Computed values

Formula, Space group, Case, lab value, Theory, Remark, Result
HfS6SnTi, R-3, "R-3 ordered phase, 0% dissimilar pairs", -, rev-vdW-DF2, -, energy of formation -1.17 eV/atom
Cu6Fe2NiSc3, R-3m, -, -, PET-OMat-S (machine-learned potential), -, energy of formation -0.15 eV/atom
ordered Cs2Cd0.5Zn0.5Si, C2/m, -, -, DFT (PBEsol), -, mean electron mass 0.37 m_e
BeO, P42/mnm, -0.5% biaxial strain in the (001) plane, -, DFT (PBEsol), -, strain normal to the (001) plane 0.258 %
CrPTi, P-62m, +1.6% (0001) biaxial strain, unstrained CrPTi (P-62m): volume 12.96 Å³/atom (diffraction), DFT (PBEsol), -, volume 12.6 Å³/atom
MgO6Sc2Sn, P-3m1, -, -, MS2, doubtful: it includes the strain energy of another functional's geometry, energy of formation -2.75 eV/atom
Ru3Co4Sn2, P-3m1, on the lattice of Fe3Co4Sn2, -, HSE06 hybrid DFT, doubtful: this method may have relaxed the cell to another structure than the given one, net moment 1.16 μB/atom
KNa2O4P, I-42m, -, -, DFT (PBEsol), doubtful, hole mass (harmonic mean over directions) 4.291 m_e
BiK2Mg2Sb, P4mm, -, -, r2SCAN meta-GGA, -, calculated band gap 1.39 eV
La4O12Ti3, R-3, -3% (11-20) biaxial strain, "unstrained La4O12Ti3 (R-3): a = 5.561, c = 26.24 Å (neutron powder diffraction refinement)", r2SCAN meta-GGA, -, lattice constant c 25.41 Å; density 6.570 g/cm³; mean distance to the nearest neighbour 2.006 Å; shortest distance from O to its first shell of neighbours 1.844 Å; longest distance from O to its first shell of neighbours 2.114 Å; strain normal to the (11-20) plane 2.193 %
delafossite AgGaO2, R-3m, +2.25% (0001) biaxial strain, -, GLLB-SC, -, mean electron mass 0.34 m_e
Cs3FS, Pm-3m, -, -, MS2, -, onset of strong absorption (10 per μm) 3.218 eV; reflectance at 589 nm 11.70 %; refractive index at 589 nm 2.040; extinction coefficient at 589 nm 0.000; refractive index at 193 nm 1.481; extinction coefficient at 193 nm 0.453